Calculated properties

Crystal; Space group; System; Method; Remark; Volume [Å³ per atom]; observed
CaZnAsI; R-3m, #166; -; PBEsol+D3(BJ); -; 25; -
Ba4SrTe5; R-3m, #166; +1.2% [0001] uniaxial strain; DFT (PBEsol); -; 41; -
AuCuHgSnS4; I-4; -; PET-OMAD-S (machine-learned potential); -; 22; -
Li2AuIn; F-43m, #216; -; DFT (PBEsol); -; 17; volume = 16.90 Å³/atom (diffraction)
ZrTiAg; I4mm, #107; +1% [100] uniaxial strain; TM; -; 19; -
NaClF; I4/mmm, #139; -; DFT (r2SCAN); -; 17; -
HgMn3STe3; Amm2; -; DFT (r2SCAN); not the ground state; 30; -
Mg2SSe; R-3m, #166; -; DFT (PBEsol); -; 19; -